DFT results

(11-20)-oriented hexagonal SSeTlY surface (P6$_{3}$mc), 6.0 Å film / HISS / calculated min. direct gap 2.802 eV
(001)-oriented orthorhombic Cs$_{2}$H$_{2}$Pd surface (Pnnm), 13.6 Å film / HSE06 hybrid DFT / calculated min. direct gap 2.312 eV
AcNaTe$_{2}$, film, in (11-20) orientation,, about 9 Å thick ({110} on the underlying cubic axes), with Bi for the outermost Ac / HSEsol / calculated min. direct gap 1.807 eV
GaAl2N3 (P31m), (10-10) surface, 4.7 Å film / HSE06 hybrid DFT / calculated min. direct gap 2.911 eV [experiment: GaAl2N3 (alloy, P63mc): band gap 4.87 eV (film, optical transmittance and reflectance)]
tetragonal O$_{2}$PbZn (P4mm) / r2SCAN meta-GGA / calculated min. direct gap 1.407 eV
(11-20)-oriented rhombohedral LiLuTe$_{2}$ surface (R-3m), 14.7 Å film / DFT-LDA / calculated min. direct gap 0.998 eV
Na2TiTeO6 (R-3), (11-20) surface, 10.8 Å film / DFT (PBEsol) / calculated min. direct gap 1.968 eV
CaCO3 (P-1) / r2SCAN+rVV10 / calculated min. direct gap 5.691 eV